Calculated properties

crystal; space group; case; method; remark; result; experiment
trigonal magnesium orthogermanate; P3̄m1; using the Mg₂SiO₄ cell parameters; DFT (r2SCAN); without LO-TO splitting; highest zone-center phonon frequency 869 cm⁻¹; unstrained Mg2GeO4 (Fd-3m): highest zone-centre phonon = 777 cm⁻¹ (powder, Raman)
tetragonal CsAgC₂; P4/mmm; -; DFT-LDA; -; mean electron effective mass 0.44 electron masses; -
orthorhombic InAl₃P₃Sb; Pmm2; (001) plane strained biaxially by +1.5%; DFT-LDA; without LO-TO splitting; highest zone-center phonon frequency 412 cm⁻¹; -
Sn2Zn2SSe3; R3m; -; DFT-LDA; -; volume 26 Å³ per atom; -